First-principles data

Compound, Space group, Case, Functional, Remark, Result, measured
ordered Zr0.5Ti0.5Si2, "C2/m, No. 12", "(1 1 0) slab, 7.0 Å thick", PBE, -, DOS within ~0.2 eV of E_F 0.450 states/eV per atom, -
L12 Fe3Ga, "Pm-3m, No. 221", -, PBEsol, -, DOS within ~0.2 eV of E_F 0.517 states/eV per atom; mean Fermi velocity ⟨v_F⟩ 2.614 10⁵ m/s; spin polarisation near the Fermi level -10.69 %; highest spin moment of any atom 2.303 μB, Fe3Ga (Fm-3m): ordered moment 1.7 μB (for Fe)
Ta2CS, "R-3m, No. 166", -, PBEsol, -, DOS within ~0.2 eV of E_F 0.328 states/eV per atom; mean Fermi velocity ⟨v_F⟩ 5.646 10⁵ m/s, -
PtCuAl4, I422, "(100) surface, 6.0 Å film", LDA, doubtful, DOS within ~0.2 eV of E_F 0.431 states/eV per atom, -
PtCu6, "C2/m, No. 12", "(1 0 0) slab, 4.3 Å thick", PBE, -, DOS within ~0.2 eV of E_F 0.390 states/eV per atom, -
In, Im-3m, -, PBE, -, DOS within ~0.2 eV of E_F 0.447 states/eV per atom; mean Fermi velocity ⟨v_F⟩ 15.43 10⁵ m/s, -
GaSn, "P6_3/mmc, No. 194", "(10-10) slab, 15.3 Å thick", LDA, -, DOS within ~0.2 eV of E_F 0.404 states/eV per atom, -
CoSi2, -, "(111) film, about 12 Å thick", PBE, -, DOS within ~0.2 eV of E_F 0.533 states/eV per atom, -